Simulation summary

rutile vanadium(IV) oxide(1 0 0) (4.5 Å thick film) was studied in r2SCAN, where its density of states within about 0.2 eV of the Fermi level equals 0.929 states/eV per atom.

Experiment gives Au (Fm-3m) a volume of 16.96 Å³/atom (diffraction). Within PBEsol, gold is found to have a volume of 17.0 Å³/atom.

GaAl2AsSb2 (space group P3m1) was studied in PET-OMat-S (machine-learned potential), where its elastic constant C44 equals 28.03 GPa.

The point defect Hg<sub>Al</sub> in AlPdLi<sub>2</sub> (space group F-43m) (1-in-8 replacement) was studied in PBE (remark: doubtful), where its substitution energy equals 0.34 eV.

In experiments on MgTiO3 (R-3), the static permittivity is 17 (ceramic, at 1 MHz). Within PBEsol, ilmenite magnesium titanium trioxide is found to have a static dielectric constant of 18.7.

In the lab, Cu (Fm-3m) shows a volume of 11.58 Å³/atom (diffraction). 4H-Cu (space group P63/mmc) was studied in EAM (force field), where its volume equals 11.8 Å³/atom.

Ga substituting for W in WN (space group P63mc) (1 in 18) was studied in PBEsol, where its density of states within about 0.4 eV of the Fermi level equals 0.588 states/eV per atom.

The neutral point defect v<sub>Cr</sub> in ferrous chromite (space group Fd-3m) (periodic cell with 28 atoms) was studied in HSE03, where its net spin moment of the cell equals 2 μB and its largest spin moment on one atom equals 3.741 μB.

Within r2SCAN, the (100) surface of SrCaTi2O6 (space group I-42m) (8.1 Å film) is found to have a theoretical smallest direct gap of 2.855 eV.

Within PET-OMAD-S (machine-learned potential), the (11-20) surface of YAlInN3 (space group P3m1) (9.7 Å film) is found to have a surface energy of 1.65 J/m2.

Experiment gives SnSe (orthorhombic (GeS-type, Pnma)) an ionisation energy of 4.92 eV ((100) face, XPS secondary cut-off). A sheet of alpha-SnSe (space group Pnma) (3 layers) was studied in LDA, where its ionization potential equals 4.60 eV.

Within PBEsol, the point defect Ga<sub>Si</sub> (next to 3 Ge, 2 Si and 5 W) in W<sub>3</sub>GeSi<sub>5</sub> (space group Fmm2) (1-in-15 replacement) is found to have a lattice constant a of 4.558 Å, a lattice constant b of 13.67 Å, a lattice constant c of 7.913 Å, a mean distance from the doped site to its 10 nearest neighbours of 2.654 Å and a change in volume per atom of 0.617 %.

Within PW91, a nanosheet of VHfS<sub>4</sub> is found to have a magnetic moment of 0.17 μB/atom.

Al<sub>4</sub>Ti(11-20) (space group R-3m) (7.3 Å thick film) was studied in PBE, where its surface energy equals 1.17 J/m2.

Within EAM (force field), C14 zirconium dialuminide(10-10) (9.2 Å thick film) is found to have a surface energy of 1.16 J/m2.

Within rev-vdW-DF2, PtIr(1 0 0) (space group C2/m) (4.5 Å thick film) is found to have a work function of 5.82 eV.

A nanosheet of Zr<sub>2</sub>S<sub>2</sub>TeSe was studied in PW91, where its electron affinity equals 5.31 eV.

The neutral point defect v<sub>Ga</sub> in ordered Ga<sub>0.5</sub>Al<sub>0.5</sub>N (space group P3m1) (36-atom supercell, elemental reference states) was studied in PBEsol, where its formation energy equals 7.80 eV.

A (101) slab of lithium magnesium nitride (~12 Å thick) was studied in PBE, where its theoretical smallest direct gap equals 1.296 eV.

AuMgNa<sub>4</sub> (space group I422) was studied in PBEsol, where its lattice constant a equals 7.827 Å and its lattice constant c equals 5.396 Å.

ordered Sn<sub>0.25</sub>Si<sub>0.75</sub>(0 1 0) (space group Fmm2) (film thickness: 4.8 Å, termination: H) was studied in PBEsol, where its theoretical band gap equals 1.05 eV.

NbVO<sub>4</sub>(1 0 0) (space group Imm2) (7.9 Å thick film) was studied in PBEsol, where its magnetic moment equals 0.33 μB/atom.

GaBSb<sub>2</sub> (space group R3m) was studied in LAK, where its density of states within about 0.4 eV of the Fermi level equals 0.037 states/eV per atom.

The neutral point defect v<sub>Si</sub> (site 1 of 9) in Si<sub>3</sub>C (space group P3m1) (periodic cell with 36 atoms) was studied in LDA, where its density of states within about 0.4 eV of the Fermi level equals 0.169 states/eV per atom.

Within PBEsol, the neutral point defect C<sub>i</sub> in FeLaSi (space group P4/nmm) (periodic cell with 24 atoms) is found to have a density of states within about 0.4 eV of the Fermi level of 0.888 states/eV per atom.

rock-salt magnesium selenide(0 0 1) (space group Fm-3m) (13.6 Å thick film) was studied in SCAN (remark: doubtful: it includes the strain energy of another functional's geometry), where its surface energy equals 0.41 J/m2.

Within SevenNet-l3i5 (machine-learned potential), ordered Sn<sub>0.75</sub>Si<sub>0.25</sub> (space group P-4m2) is found to have a volume of 31.5 Å³/atom.

Within PBE, NiIrSi<sub>2</sub> (space group Pmn2<sub>1</sub>) is found to have a volume of 13.5 Å³/atom.

Within PBE, ordered Si<sub>0.5</sub>Ge<sub>0.5</sub>O<sub>2</sub>(1 0 0) (space group P2<sub>1</sub>) (4.4 Å thick film) is found to have an electron affinity of 4.38 eV.

In experiments on undoped SiO2 (hexagonal, P3121), the band gap is 8.9 eV (direct). The neutral point defect Li<sub>i</sub> in silicon(IV) oxide (space group Pna2<sub>1</sub>) (periodic cell with 24 atoms) was studied in r2SCAN, where its theoretical widest gap near the Fermi level equals 5.810 eV and its theoretical gap between filled and empty levels equals 0.000 eV.

Within PBE+D3, Zn<sub>3</sub>HgMgS<sub>5</sub>(11-20) (space group R3m) (7.8 Å thick film) is found to have an electron affinity of 3.67 eV.

WAg<sub>4</sub>O<sub>4</sub>(0 0 1) (space group I4/mmm) (4.8 Å thick film) was studied in PBE (remark: doubtful: it includes the strain energy of another functional's geometry), where its surface energy equals 0.14 J/m2.